Al4RhIr2Ca in R-3m, ruthenium-on-iridium substitution (Ru_Ir), 25% Ru
functional: vdW-DF
near-Fermi-level density of states (DOS, window half-width ≈ 0.4 eV): 0.280 states/eV per atom

AuTlI6(100) surface in C2/m, 7.2 Å film
functional: GGA-PBEsol
remark: doubtful: the gap is so narrow that the bands may be crossed or inverted
computed lowest direct band-gap energy E_dir: 0.189 eV

Ni3SrSi2 in P63/mmc, neutral nickel-on-silicon antisite defect (Ni_Si), 36-atom cell
functional: r²SCAN
near-Fermi-level density of states (DOS, window half-width ≈ 0.4 eV): 0.497 states/eV per atom

TiCu2 in Cmcm, (100) surface, 7.9 Å film
functional: WC
work function Φ: 4.7 eV

Al5Sc4Mg(110) surface in P4/mmm, 6.7 Å film
functional: DFT-LDA
work function Φ: 4.0 eV

YNi2B2C in I4/mmm, (100) surface, 3.5 Å film
functional: GGA-PBEsol
near-Fermi-level density of states (DOS, window half-width ≈ 0.2 eV): 0.538 states/eV per atom

monoclinic strontium orthosilicate, barium-on-strontium substitution (Ba_Sr) (8-fold site), 1 in 8
functional: HSE
computed largest gap near EF: 6.141 eV
computed gap between the highest occupied and lowest unoccupied levels: 6.141 eV

LaPtPdIn in R3m
functional: GGA-PBEsol
remark: without LO-TO splitting
highest phonon wavenumber at q = 0 (without LO–TO splitting): 178 cm⁻¹

InLiI4O12, tin-on-iodine substitution (Sn_I) (site 2 of 2) in a sheet, 1 in 8
functional: DFT-LDA
remark: doubtful
E_vac − E_VBM: 7.3 eV

CuNi4Ca2Ge3 in P-4m2, neutral nickel-on-germanium antisite defect (Ni_Ge) (4-fold site), 30-atom cell, from the pure elements
functional: r²SCAN
ΔEf: 1.5 eV

Sr3Ga4 in Immm, (010) surface, 7.1 Å film
functional: r²SCAN
work function Φ: 3.2 eV

Ga8RhSc2 in Cmmm, neutral vacancy on the gallium sublattice (V_Ga) (site 2 of 3), 33-atom cell, from the pure elements
functional: SevenNet-l3i5 (machine-learned potential)
ΔEf: 0.9 eV

Ag4PdCa5(101) surface in P4/mmm, 3.5 Å film
functional: HISS
work function Φ: 3.1 eV

Ni4FeZr in F-43m
functional: r²SCAN
lattice parameter a: 6.700 angstrom
theoretical density: 8.433 g cm⁻³
mean nearest-neighbour distance: 2.491 angstrom
mean interatomic distance between nickel and its 6 nearest neighbouring atoms: 2.369 angstrom

Mn4InCo7Si4 in Immm, close pair
functional: r²SCAN
near-Fermi-level density of states (DOS, window half-width ≈ 0.4 eV): 0.258 states/eV per atom
spin polarisation in the vicinity of the Fermi level: 45.97 %
M_tot per cell: 44.3 μ_B
maximum atom-resolved spin moment: 3.434 μ_B

rutile-like cobalt dicyanamide
functional: HSE
computed largest gap near EF: 4.032 eV
computed gap between the highest occupied and lowest unoccupied levels: 4.032 eV
maximum atom-resolved spin moment: 0.895 μ_B
experiment: ordered moment 2.67 μB (for Co, neutron powder diffraction)

beryllium nitride in P63/mmc
functional: r2SCAN+D3(BJ)-ATM
V/N: 7 Å3/atom
experiment: Be3N2 (Ia-3): volume 6.75 Å³/atom (diffraction)

Ir2Ru4MoW in Amm2, neutral vacancy on the molybdenum sublattice (V_Mo), 32-atom cell
functional: HSE
near-Fermi-level density of states (DOS, window half-width ≈ 0.4 eV): 0.555 states/eV per atom

NiTiGe half-Heusler(110) surface, 11.9 Å film
functional: OFR2
remark: doubtful: it includes the strain energy of another functional's geometry
surface formation energy: 2.4 J m-2

CuAg4(001) surface in Cmcm, 6.0 Å film
functional: HSE
remark: doubtful: it includes the strain energy of another functional's geometry
surface formation energy: 0.9 J m-2

In4P2AsSb in Pm, neutral vacancy on the phosphorus sublattice (V_P) (site 4 of 4), 32-atom cell
functional: BEEF-vdW
remark: doubtful
M_tot per cell: 0.480 μ_B
maximum atom-resolved spin moment: 0.051 μ_B

RuMgBa2O6 in Fm-3m, osmium-on-ruthenium substitution (Os_Ru), 1 in 4
functional: DFT-LDA
remark: not the ground state
near-Fermi-level density of states (DOS, window half-width ≈ 0.4 eV): 0.437 states/eV per atom
spin polarisation in the vicinity of the Fermi level: 27.83 %
M_tot per cell: 6.273 μ_B
maximum atom-resolved spin moment: 1.200 μ_B

BaSr3O8 in Pmm2
functional: GGA-PBEsol
remark: doubtful: the cell and its end members may not have kept one structure
mixing energy relative to SrO2 and BaO2 in the Pnma structure: 16.31 meV atom⁻¹

AlCoHf(10-10) surface in P-62m, 5.9 Å film
functional: r²SCAN
mean nearest-neighbour distance: 2.459 angstrom
slab thickness d between the centres of the outermost atoms: 4.437 angstrom
minimum distance between any two atoms: 2.333 angstrom

PtHfS4 in C2/m, two-dimensional structure, 1 layer
functional: rev-vdW-DF2
E_vac − E_VBM: 6.3 eV

Mn6CoGe in C2/m
functional: r²SCAN
remark: doubtful
net magnetic moment μ: 1.7 Bohr magnetons per atom

Ag3InTiSe4 in P-43m, neutral Ag-on-Ti antisite, 36-atom cell
functional: TPSSh
computed largest gap near EF: 0.998 eV
M_tot per cell: 3 μ_B
maximum atom-resolved spin moment: 0.191 μ_B

In6Pt4Ba in I-42m
functional: PET-MAD-S 1.6 (machine-learned potential)
elastic constant C44: 44.47 GPa
Hill-averaged Poisson ratio: 0.294
polycrystalline longitudinal sound velocity: 3.805 km s⁻¹
polycrystalline transverse sound velocity: 2.054 km s⁻¹
θD from elastic constants: 239.9 K

YGeBi(001) surface in Cmcm, 12.4 Å film
functional: GGA-PBEsol
work function Φ: 3.9 eV

Al2Zn4Sc3(001) surface in C2/m, 7.3 Å film
functional: PET-OMAD-S (machine-learned potential)
surface formation energy: 1.3 J m-2

AlZn3Y4(10-10) surface in R-3m, 7.2 Å film
functional: GGA-PBEsol
surface formation energy: 1.3 J m-2

BiInMg in F-43m, neutral vacancy on the indium sublattice (V_In), 24-atom cell, from the pure elements
functional: DFT-LDA
remark: doubtful: it includes the strain energy of another functional's geometry
ΔEf: 0.6 eV